DFT results

## elemental bismuth, slab model of the (112̄0) surface, thickness ≈ 12 Å, In substituted for the outermost Bi
GGA-PBEsol results
electron work function: 3.82 eV

## Pt3Zn, (111) film, about 9 Å thick, with Al for the outermost Zn
r²SCAN results
electron work function: 5.17 eV

## tetragonal TiCoCuAl(110) [P4mm], 5.9 Å thick film
r2SCAN+rVV10 results
electron work function: 4.38 eV

## monoclinic Ni₂Al₅(100) [C2/m], 13.3 Å thick film
LDA results
electron work function: 3.97 eV

## tetragonal PtCoAl(100) [I4mm], 5.5 Å thick film
GGA-PBEsol results
electron work function: 4.59 eV

## vulcanite (copper(II) telluride), nanosheet, 3 ML
PBE+D3(BJ) results
electron work function: 4.34 eV

## TaAs2 [C2/m], (110) surface, 9.5 Å film
GGA-PBEsol results
electron work function: 5.10 eV

## Fe2Co5 [C2/m], (100) surface, 12.2 Å film
GGA-PBE results
electron work function: 4.41 eV

## tetragonal ordered W₀.₅Mo₀.₅Si₂(110) [P4/mmm], 4.5 Å thick film
optB88-vdW results
electron work function: 4.67 eV

## white tin (elemental tin), (100) facet, 17.5 Å thick film
LDA results
electron work function: 4.39 eV
measured: work function = 4.4 eV ((100) face)

## Ir2P, (111) film, about 10 Å thick, with Ni for the outermost Ir
GGA-PBE results
electron work function: 4.41 eV

## tetragonal tin antimonide(100) [P4/mmm], 18.6 Å thick film
GGA-PBE results
electron work function: 4.21 eV

## hexagonal close-packed zirconium(101̄0), 11.0 Å thick film
r²SCAN results
electron work function: 3.83 eV
measured: Zr (hcp, P63/mmc): work function = 4.1 eV (298.15 K)

## Ir₂Ni, slab model of the (0001) surface, slab thickness ca. 13 Å, Miller indices {111} in the underlying cubic lattice, Pd substitution at the outermost Ir positions
r²SCAN results
remark: doubtful
electron work function: 4.77 eV

## CoFe, (110) film, about 12 Å thick, with Al for the outermost Fe
LDA results
electron work function: 4.95 eV

## gallium bismide, slab model of the (110) surface, thickness ≈ 13 Å, Sb substituted for the outermost Bi
rVV10 results
remark: doubtful
electron work function: 4.43 eV

## hexagonal Cr₃Te₂Se(112̄0) [P6̄m2], 3.8 Å thick film
GGA-PBEsol results
electron work function: 4.26 eV

## Bi₂InSbTe₆, neutral antimony-on-tellurium antisite (next to 2 Bi and 1 Sb) in a sheet, 20 atoms per supercell
GGA-PBE results
remark: doubtful
electron work function: 4.99 eV

## orthorhombic BaSrBi(100) [Imm2], 10.3 Å thick film
PBE+D3 results
remark: doubtful
electron work function: 1.15 eV

## rokühnite (H₄FeO₂Cl₂), (110) facet, 11.5 Å thick film
GGA-PBE results
electron work function: 4.19 eV

## WMoTe4 [Pmn21], sheet, 3 layers
r2SCAN+SOC results
electron work function: 4.48 eV

## rhombohedral K₄ZnCSe(112̄0) [R3m], 8.3 Å thick film
GGA-PBEsol results
remark: doubtful
electron work function: 1.44 eV

## InGaBP3 [P3m1], (11-20) surface, 5.6 Å film
PBE+D3 results
remark: doubtful
electron work function: 4.89 eV

## L12 LuGa₃(111), 9.8 Å thick film
GGA-PBE results
electron work function: 4.06 eV

## HfSnTeSSe₂, nanosheet
LDA results
remark: doubtful
electron work function: 5.85 eV

## tetragonal TiRuNiAl(110) [P4mm], 4.3 Å thick film
GGA-PBE results
electron work function: 4.65 eV

## monoclinic PdNiGeSi(010) [P2₁/m], 6.9 Å thick film
GGA-PBE results
electron work function: 4.38 eV

## LaFeSi [P4/nmm], (100) surface, 12.1 Å film
GGA-PBEsol results
remark: doubtful
electron work function: 3.23 eV
measured: LaFeSi (P4/nmm): work function = 3.2 eV (powder)

## Y3C2I [P-3m1], (11-20) surface, 3.7 Å film
GGA-PBE results
electron work function: 2.21 eV

## hexagonal TiPdGe(101̄0) [P6̄2m], 15.1 Å thick film
GGA-PBEsol results
electron work function: 4.53 eV

## trigonal Zr₂NbN₃(101̄0) [P3̄m1], 11.1 Å thick film
GGA-PBEsol results
electron work function: 3.27 eV

## MoSeTe [P63mc], sheet, 4 layers
LDA results
remark: doubtful
electron work function: 3.65 eV